* LiV3OF11 in P21: r2SCAN+U+rVV10 unsigned quadrupole coupling constant (QCC) of O 1.78 MHz, highest ν_NQR(O) 0.504 MHz
* orthorhombic gallium orthotantalate in Cmmm: r²SCAN unsigned quadrupole coupling constant (QCC) of Ta 1440 MHz, highest ν_NQR(Ta) 286 MHz
* monoclinic ReSbOF9 in P21/c: r2SCAN+rVV10 V/N 13.2 A^3/atom [expt.: volume = 14.71 Å³/atom (diffraction)]
* rhombohedral HfV6Sn4 in R-3m: r²SCAN unsigned quadrupole coupling constant (QCC) of V 6.94 MHz, highest ν_NQR(V) 1.48 MHz
* rhombohedral BaNiSi2 in R-3m: r²SCAN real permittivity ε′ at 633 nm 3.5, imaginary part of the relative permittivity at 633 nm 8.5
* tetragonal Ti5Fe4Ir in P4/mmm: r²SCAN electronic density of states at the Fermi level N(E_F) 0.55 per eV per atom
* tetragonal Ti4WRh3 in P4/mmm: r²SCAN N_3d(E_F) of Ti in states/(eV·Ti atom) 0.84, N_5d(E_F) of W in states/(eV·W atom) 0.68, N_4d(E_F) of Rh in states/(eV·Rh atom) 0.57
* orthorhombic Ca3Zn2In in Cmmm: r²SCAN bulk elastic modulus 37 GPa
* tetragonal Pt7SnP2 in I4/mmm: r²SCAN 5d-projected electron count per Pt site in the occupied bands 8.9, centroid of the occupied Pt 5d PDOS (E_F = 0) -4.10 eV, 5s-projected electron count per Sn site in the occupied bands 1.4, centroid of the occupied Sn 5s PDOS (E_F = 0) -8.52 eV, 5p-projected electron count per Sn site in the occupied bands 2.6, centroid of the occupied Sn 5p PDOS (E_F = 0) -5.45 eV
* Li4PaPu3S8 in R-3m: r²SCAN magnetic moment per atom 1.06 Bohr magnetons per atom
* monoclinic ZrPdZn11 in C2/m: r²SCAN volume-normalized absorption cross section of a small nanosphere in water (400–700 nm) 13 μm²/μm³, volume-normalized absorption cross section of a small nanosphere in water (700–1350 nm) 4.5 μm²/μm³
* CaN2 in C2/c: r²SCAN plasma frequency ω_p 2.53 eV, square root of the mean-square Fermi velocity 4.37 ×10⁵ m/s, resistivity–mean free path product (ρλ) 38.0 ×10⁻¹⁶ Ω m², lowest free-carrier plasma energy 0.58 eV, largest principal value of ω_p 3.64 eV, product of resistivity and electron mean free path along the most favourable axis 19.2 ×10⁻¹⁶ Ω m²
* tetragonal K2TeO2F4 in I4/m: r²SCAN shear modulus 8.2 GPa, Young's modulus 21.5 GPa, ν 0.30, mass per unit volume 3.39 g/cm³, bulk modulus 18.3 GPa, universal elastic anisotropy index 0.10
* Ni2S in C2/c: r²SCAN ε_2^inter(0.5 eV) 40, ε_2^inter(0.75 eV) 40, ε_2^inter(1 eV) 33, ε_2^inter(1.25 eV) 29, ε_2^inter(1.5 eV) 22, ε_2^inter(2 eV) 17
* tetragonal Sr2MgPt3Si4 in P-4m2: r²SCAN V/N 18.9 A^3/atom
* SrAlO(BO3) in Pccn: r²SCAN effective mass of electrons 0.51 mₑ
* SrZn2(AsO4)2 in P21/c: r²SCAN energy above the hull (EAH) 0.0 meV/atom, cohesion energy 4.44 eV per atom, mass per unit volume 4.24 g/cm³
* rhombohedral Sr2Pt6BP in R-3m: r²SCAN real permittivity ε′ at 633 nm -3.2, imaginary part of the relative permittivity at 633 nm 18
* rhombohedral tribarium tungstate in R-3: r²SCAN shear modulus 22.4 GPa, Young's modulus 61.9 GPa, ν 0.38, mass per unit volume 6.22 g/cm³, bulk modulus 87.7 GPa, universal elastic anisotropy index 0.77
* orthorhombic Hg(ClO3)(OH) in Pbcm: r2SCAN+rVV10 ⟨q_Bader⟩(Hg) 1.19 e, ⟨q_Bader⟩(H) 0.64 e, ⟨q_Bader⟩(Cl) 2.14 e, ⟨q_Bader⟩(O) -0.99 e
* Cu3FeS8 in R-3: r²SCAN stiffness coefficient c11 180 GPa, stiffness coefficient c12 64.3 GPa, stiffness coefficient c13 62.3 GPa, stiffness coefficient c33 178 GPa, stiffness coefficient c44 55.6 GPa, stiffness coefficient c14 -2.3 GPa
* rhombohedral ordered Mg0.75Hg0.25 in R32: r²SCAN 5d-projected electron count per Hg site in the occupied bands 9.9, centroid of the occupied Hg 5d PDOS (E_F = 0) -8.16 eV
* Fe5(TeO3)6Cl2 in P1: r2SCAN+U+rVV10 hole effective mass at 18° from [110] 16 mₑ, hole effective mass at 21° from [1−11] 31 mₑ
* tetragonal Sr5AgAu2 in I4/mcm: r²SCAN real permittivity ε′ at 633 nm -10, imaginary part of the relative permittivity at 633 nm 8.9
* hexagonal Ca5La in P-62m: r²SCAN V/N 42.5 A^3/atom
* triclinic C32H22As2N4O2 in P-1: r2SCAN+rVV10 shifted to the HSE06 gap direct absorption onset at α = 1 μm⁻¹ 4.19 eV, calculated onset energy in excess of the band gap E_g 0.27 eV, direct absorption onset at α = 10 μm⁻¹ 4.56 eV, optical absorption coefficient for vertical transitions at a wavelength of 589 nm 0.00 per μm, theoretical maximum power conversion efficiency of a 0.5 μm thick solar cell from direct absorption 0.0 %
* monoclinic CaAuO2 in C2/m: r2SCAN shifted to the HSE06 gap calculated onset energy in excess of the band gap E_g 0.18 eV, direct absorption onset at α = 10 μm⁻¹ 2.54 eV, optical absorption coefficient for vertical transitions at a wavelength of 589 nm 0.00 per μm, theoretical maximum power conversion efficiency of a 0.5 μm thick solar cell from direct absorption 12.4 %
* triclinic C14H10N6 in P-1: r2SCAN+rVV10 hole effective mass along the a axis 1.5 mₑ
* monoclinic Ag3ZnF7 in Cm: r²SCAN shortest Zn–F distance 1.99 Å, shortest Ag–F distance 2.08 Å
* orthorhombic UIrGe in Pnma: r²SCAN density of states at the Fermi level with spin-orbit coupling 0.43 per eV per atom
* hexagonal Pu3GeC in P63/mmc: r²SCAN plasma frequency ω_p 1.27 eV, square root of the mean-square Fermi velocity 1.18 ×10⁵ m/s, resistivity–mean free path product (ρλ) 42.6 ×10⁻¹⁶ Ω m², lowest free-carrier plasma energy 0.54 eV, largest principal value of ω_p 2.05 eV, product of resistivity and electron mean free path along the most favourable axis 17.6 ×10⁻¹⁶ Ω m²
* trigonal Ba3ScTi2O9 in P-3m1: r²SCAN average Bader volume per Ba atom 21.1 Å³, average Bader volume per Sc atom 8.2 Å³, average Bader volume per Ti atom 6.9 Å³, average Bader volume per O atom 12.8 Å³